PET-OMAD-S (machine-learned potential) predicts that cotunnite hafnium oxide (at 4.5 GPa) has a mean atomic volume of 10 Å³ per atom. In experiments on HfO2 (P21/c) at ambient pressure, the volume is 11.53 Å³/atom (diffraction).
vdW-DF-cx gives boron nitride (BN) (space group Fmm2) a mean atomic volume of 9 Å³ per atom. Experiment gives BN (F-43m) a volume of 5.91 Å³/atom (diffraction).
AM05 predicts that Mn3NiF8 (space group P2/m) has a formation energy per atom of -2.2 eV atom⁻¹.
SevenNet-0 (machine-learned potential) predicts that MgZn3O4 (space group P3m1) has a mean atomic volume of 12 Å³ per atom.